When V2W7 [P-3m1] is calculated with BLYP, the mean density of states in a window of roughly ±0.2 eV centred on EF is 0.434 states/eV per atom. We ran DFT-LDA on Cr₂Co [Fd3̄m] (using the Cr₂Ru cell parameters) and found that its mean density of states in a window of roughly ±0.2 eV centred on EF is 1.218 states/eV per atom, its spin polarization near the Fermi level is -0.21 % and its largest atomic spin magnetic moment is 0.195 μ_B. We ran optB86b-vdW on CaAuBi [P63mc] (-1.5% biaxial strain in the (0001) plane) and found that its mean density of states in a window of roughly ±0.2 eV centred on EF is 0.196 states/eV per atom, its elastic strain energy is 5.425 meV per atom and its average in-plane stress (σxx + σyy)/2 (tensile > 0) is -2.274 GPa. When Ni2CoCuIn2 [P3m1] (-3% biaxial strain in the (0001) plane) is calculated with TM, the mean density of states in a window of roughly ±0.2 eV centred on EF is 0.555 states/eV per atom, the spin polarization near the Fermi level is -18.31 % and the largest atomic spin magnetic moment is 1.013 μ_B. When CrNi₆Sb [P4/mmm] ([110] axis strained uniaxially by -0.8%) is calculated with r2SCAN meta-GGA, the mean density of states in a window of roughly ±0.2 eV centred on EF is 0.890 states/eV per atom, the spin polarization near the Fermi level is 36.09 % and the largest atomic spin magnetic moment is 2.582 μ_B. When TaNbInB [P-3m1] (on the lattice of TaNbInC) is calculated with DFT-LDA, the mean density of states in a window of roughly ±0.2 eV centred on EF is 0.226 states/eV per atom. When WGaP [C2] is calculated with MS2, the mean density of states in a window of roughly ±0.2 eV centred on EF is 0.278 states/eV per atom. When NbW₂Se₆ [Cm] is calculated with r²SCAN+rVV10, the mean density of states in a window of roughly ±0.2 eV centred on EF is 0.385 states/eV per atom. When Lu4PAsSb2 [P2/m] is calculated with DFT (PBEsol), the mean density of states in a window of roughly ±0.2 eV centred on EF is 0.171 states/eV per atom. When Ba₂Ag₄InSn₃ [P4̄m2] is calculated with HSE03, the mean density of states in a window of roughly ±0.2 eV centred on EF is 0.435 states/eV per atom. When Cd2GeSiAs4 [I-42m] (on the lattice of Cd2SnSiAs4) is calculated with MS0, the mean density of states in a window of roughly ±0.2 eV centred on EF is 0.153 states/eV per atom. When Pb₂FeNbO₆ [Fm3̄m] is calculated with DFT-LDA (remark: not the ground state), the mean density of states in a window of roughly ±0.2 eV centred on EF is 0.258 states/eV per atom, the spin polarization near the Fermi level is 8.04 % and the largest atomic spin magnetic moment is 3.668 μ_B. Measurements on PbFe0.5Nb0.5O3 (alloy, rhombohedral perovskite, R3) find an ordered moment of 2.55 μB (polycrystal, for Fe, 4.2 K, neutron diffraction). We ran r2SCAN meta-GGA on ZrTa3Sn2 [Fmm2] and found that its mean density of states in a window of roughly ±0.2 eV centred on EF is 0.640 states/eV per atom. When Zr₂Mo₂CrC₅ [R3m] ([0001] axis strained uniaxially by +2%) is calculated with r²SCAN+rVV10, the mean density of states in a window of roughly ±0.2 eV centred on EF is 0.254 states/eV per atom, the spin polarization near the Fermi level is 11.60 % and the largest atomic spin magnetic moment is 2.263 μ_B. We ran SCAN+rVV10 on WTi₂Al₃ [Amm2] and found that its mean density of states in a window of roughly ±0.2 eV centred on EF is 0.638 states/eV per atom. When BaCaTaNbO₆ [F4̄3m] is calculated with DFT-LDA, the mean density of states in a window of roughly ±0.2 eV centred on EF is 0.243 states/eV per atom. When KOsOCl₄ [C2/m] ([010] axis strained uniaxially by +1.6%) is calculated with MVS, the mean density of states in a window of roughly ±0.2 eV centred on EF is 0.434 states/eV per atom and the spin polarization near the Fermi level is -51.05 %. When CrCo2 [Cmcm] (+1% biaxial strain in the (001) plane) is calculated with HSE06 hybrid DFT, the mean density of states in a window of roughly ±0.2 eV centred on EF is 0.608 states/eV per atom, the elastic strain energy is 3.841 meV per atom and the average in-plane stress (σxx + σyy)/2 (tensile > 0) is 5.746 GPa. We ran HSE06 hybrid DFT on Sc₃Pd₄Zn₂ [C2/m] and found that its mean density of states in a window of roughly ±0.2 eV centred on EF is 0.374 states/eV per atom. We ran r2SCAN meta-GGA on LaCuGe [P6₃/mmc] and found that its mean density of states in a window of roughly ±0.2 eV centred on EF is 0.309 states/eV per atom. When TaSe₂ [Fmm2] (+2% isotropic strain within the (010) plane) is calculated with HSEsol+SOC, the mean density of states in a window of roughly ±0.2 eV centred on EF is 0.503 states/eV per atom and the ⟨vF⟩ is 3.710 10⁵ m/s. We ran MGGAC on Lu₄ZrAg₅ [P4/mmm] and found that its mean density of states in a window of roughly ±0.2 eV centred on EF is 0.788 states/eV per atom. When Pt₃Co₃Ni₄ [P3m1] (using the Fe₃Co₃Ni₄ cell parameters) is calculated with DFT (PBEsol), the mean density of states in a window of roughly ±0.2 eV centred on EF is 1.231 states/eV per atom, the spin polarization near the Fermi level is -64.45 % and the largest atomic spin magnetic moment is 1.688 μ_B. When B20-type MnGe (up-up-down-down antiferromagnetic order) is calculated with DFT (PBEsol), the mean density of states in a window of roughly ±0.2 eV centred on EF is 1.123 states/eV per atom, the largest atomic spin magnetic moment is 1.142 μ_B and the energy relative to the solution from a ferromagnetic initial guess is 73.94 meV per Mn atom. In experiments on MnGe (B20, P213), the ordered moment is 1.81 μB (for Mn, neutron powder diffraction).